DFT results

PbCl2, sheet by PBEsol => electron affinity 4.30 eV
Hg$_2$Zn$_5$S$_6$Se (R3m, rhombohedral), (0001) biaxial strain, ε = -1.5% by MACE-MPA-0 (machine-learned potential) => volume per atom 22.0 Å³/atom
SnCSi (Cm, monoclinic) by LDA => volume per atom 16.1 Å³/atom
Mg$_2$SnGeN$_4$ (Pc, monoclinic), [001] axis strained uniaxially by -2% by PBEsol => harmonic mean of the directional hole effective masses 0.507 m_0, E$_{strained}$ − E$_{unstrained}$ 2.971 meV per atom, uniaxial stress σ (positive in tension) -3.570 GPa
ordered WSe$_{0.25}$S$_{1.75}$ (Cm, monoclinic), (100) biaxial strain, ε = -1.2% by PBE => harmonic mean of the directional hole effective masses 0.697 m_0
cuprite (Cu$_2$O) by HSE06 => calculated band gap E$_g$ 2.10 eV; vs observed: band gap 2.2 eV (direct)
yavapaiite-type BaSnP$_2$O$_8$ by r2SCAN (remark: without LO-TO splitting) => maximum zone-center phonon frequency (no LO-TO splitting) 1187 cm⁻¹
LiZnGa$_2$ (P2/m, monoclinic), cell parameters taken from LiCdGa$_2$ by LDA => calculated band gap E$_g$ 0.00 eV
ordered Sn$_{0.375}$Si$_{0.625}$ (R3m, rhombohedral) by LDA (remark: doubtful) => near-Fermi-level density of states (DOS, window half-width ≈ 0.2 eV) 0.023 states/eV per atom
SrTiO$_3$ (R3m, rhombohedral), (11$\bar{2}$0) biaxial strain, ε = +1.5% by LDA (remark: doubtful: the cells may differ in a second way, such as a distortion that only some of them made, so their differences needn't come from the stated change) => E$_{strained}$ − E$_{unstrained}$ 5.135 meV per atom
SbCo$_2$GaO$_6$ (R3, rhombohedral) by PBE+U => net spin moment 0.00 μB/atom
TiW$_2$TaSi$_4$ (Pmm2, orthorhombic) by SevenNet-l3i5 (machine-learned potential) => volume per atom 15.0 Å³/atom
HfTa2 (Fd-3m) by PET-MAD-S 1.6 (machine-learned potential) => volume per atom 20.3 Å³/atom
Y$_2$GeSiO$_7$ (Cm, monoclinic), (001) biaxial strain, ε = +2% by HSE06@PBE => calculated smallest direct gap 6.159 eV
Al4PAs3 (R3m) by PET-OMAD-S (machine-learned potential) => E$_f$ -0.46 eV atom⁻¹
TaTi$_3$Si$_4$ (Pmmm, orthorhombic) by RPBE (remark: doubtful: it includes the strain energy of another functional's geometry) => E$_f$ -0.42 eV atom⁻¹
TaNb3N4 (Pmm2) by PET-MAD-S 1.6 (machine-learned potential) (remark: doubtful: it relaxed to a cell whose proportions differ from the given one's by over 8%) => volume per atom 10.9 Å³/atom
ordered Ge$_{0.25}$Si$_{0.75}$ (Pmm2, orthorhombic), P = 2 GPa by LDA (remark: doubtful) => electron effective mass m* 0.33 m_0
HfSiO$_4$ (Cmmm, orthorhombic), cell parameters taken from HfGeO$_4$ by LDA (remark: without LO-TO splitting) => maximum zone-center phonon frequency (no LO-TO splitting) 781 cm⁻¹; vs observed: unstrained HfSiO4 (I41/amd): highest zone-centre phonon 1022 cm⁻¹ (powder, Raman spectroscopy)
In$_3$Al$_2$GaSe$_6$, free-standing 2D crystal, +2.25% uniaxial strain along the shortest lattice vector by PBE => ⟨d$_{NN}$⟩ 2.577 Å, thickness between the outermost atoms 5.113 Å, minimum first-shell coordination distance d$_{min}$ of Se 2.498 Å, d$_{max}$ from Se to its first coordination shell 2.671 Å, in-plane transverse strain -0.525 %
YFeS$_3$ (Pm$\bar{3}$m, cubic) by PBEsol => net spin moment 0.52 μB/atom
TaNbP2 (P-6m2) by PBE+rVV10L => volume per atom 15.9 Å³/atom
CaSnO$_2$ (P4mm, tetragonal), cell parameters taken from PbSnO$_2$ by PBEsol+D3(BJ) => min. optical phonon freq. at Γ (imag. as negative) 162.4 cm⁻¹
CuAu-ordered GaP$_{0.5}$As$_{0.5}$ (P$\bar{4}$m2, tetragonal), (001) biaxial strain, ε = -1.6% by MS2 => calculated smallest direct gap 1.396 eV; vs observed: GaP0.5As0.5 (alloy, F-43m): smallest direct gap 2.04 eV (polycrystal, 1e+17 carriers per cm³, 300 K, electroreflectance)
Zr4Cu4HgGe (Cmmm), +1% biaxial strain in the (010) plane, other dimensions held by PBEsol => near-Fermi-level density of states (DOS, window half-width ≈ 0.2 eV) 0.806 states/eV per atom, E$_{strained}$ − E$_{unstrained}$ 2.637 meV per atom, average in-plane stress (tensile positive) 2.717 GPa
PdNiGe$_2$ (P2$_1$/m, monoclinic), (010) biaxial strain, ε = -1.5% by PBEsol => calculated band gap E$_g$ 0.00 eV
CoAuIn$_2$Al$_2$ (R$\bar{3}$m, rhombohedral) by MACE-MPA-0 (machine-learned potential) => volume per atom 19.8 Å³/atom
MoSe$_2$, free-standing 2D crystal, cell parameters taken from MoS$_2$ by PBEsol => electron affinity 3.82 eV
orthorhombic RuB$_2$, ε = +2% along [001], all other strain components zero by SCAN => near-Fermi-level density of states (DOS, window half-width ≈ 0.2 eV) 0.200 states/eV per atom
Sn2ZrMo2S10 (P-3m1) by r2SCAN => net spin moment 0.02 μB/atom
Mo3ReS8 (Pmm2, #25), under uniaxial strain of -0.5% in the [100] direction by PBE+D3(BJ) => volume per atom 17.1 Å³/atom
Mn2NiAgSb2 (R3m) by RPBE (remark: doubtful: it includes the strain energy of another functional's geometry) => E$_f$ 0.01 eV atom⁻¹